PET-OMAD-S (machine-learned potential) gives B1 AgCl a bulk modulus B of 53 GPa. In experiments on it, the bulk modulus is 44 GPa.
DFT (PBE) predicts that MoIrCo2 (P4/mmm, #123) has a total magnetic moment per atom of 0.20 μB per atom.
PBEsol on HSE06 bands with spin–orbit coupling gives GaBP2 (P3m1, #156) a μ_h (⊥ c, 300 K) of 757.0 cm²/(V s), a hole mobility along the c axis at 300 K of 388.7 cm²/(V s), a hole mobility at 300 K averaged over directions in the strained plane of 757.0 cm²/(V s) and a mobility of holes along the normal to the strained plane at T = 300 K of 388.7 cm²/(V s).
DFT (PBEsol) predicts that rock-salt ScAs (Fm-3m) (+2% biaxial strain in the (001) plane, other dimensions held) has a mean nearest-neighbour (NN) spacing of 2.705 angstrom, a shortest center-to-vertex distance in the As coordination polyhedron of 2.705 angstrom and a longest As–X distance (X = first-shell neighbor) of 2.759 angstrom.
DFT-LDA gives PbSnSe2 (R-3m, #166) a V/N of 26.3 Å3/atom.
DFT (PBEsol) predicts that pyrite-type PdAs2 has a V/N of 18.0 Å3/atom. Experimentally, it has a volume of 17.87 Å³/atom (diffraction).
DFT (PBEsol) gives antifluorite Na2O (P = 15 GPa) a V/N of 11.6 Å3/atom. In the lab, Na2O (Fm-3m) at ambient pressure shows a volume of 14.25 Å³/atom (diffraction).
r2SCAN meta-GGA gives B2 MgAu (Pm-3m, #221) a Debye temperature from elastic constants of 226.8 K.
DFT (PBEsol) predicts that CoOs3Al4 (Im-3m, #229) has a v_L (polycrystal) of 5.787 km s⁻¹, a transverse elastic wave velocity in the polycrystal of 3.158 km s⁻¹ and a Debye temperature from elastic constants of 445.5 K.
DFT (PBEsol) gives MoSb (P-6m2, #187) a V/N of 19.3 Å3/atom.
mBJ gives beta-SrCN2 (R-3m) (+0.8% biaxial strain in the (0001) plane) a calculated energy gap of 5.58 eV.
AM05 predicts that BaMg2Sb2 (P-3m1, #164) has a hole conductivity effective mass (directional harmonic mean) of 0.225 m₀.